First-principles data

Crystal	Symmetry	Theory	V/N [Å³/atom]	measured
cubic Ta3BiK4O12	Im-3m, no. 229	DFT (r2SCAN)	13	-
V3W	Immm	DFT (r2SCAN)	14	-
orthorhombic SnInLi2	Pmmn, no. 59	DFT (r2SCAN)	20	-
triclinic C20H34N6NiO4	P-1, no. 2	r²SCAN+rVV10	8	-
Na4O(CO3)	P1	DFT (r2SCAN)	14	-
tetragonal AlAuBa	P4/nmm, no. 129	DFT (r2SCAN)	28	-
monoclinic Sn4Cu2Y3	C2/m, no. 12	DFT (r2SCAN)	23	-
CsCl-type OsSi	-	DFT (r2SCAN)	13	OsSi (P213): volume = 13.22 Å³/atom (diffraction)
monoclinic In4Mg7Ba3	C2/m, no. 12	DFT (r2SCAN)	30	-
rhombohedral SnMnTe2	R-3m, no. 166	r²SCAN+rVV10	28	-
orthorhombic MoNb5	Cmmm, no. 65	DFT (r2SCAN)	18	-
FeNi4Ir	Cmmm	DFT (r2SCAN)	12	-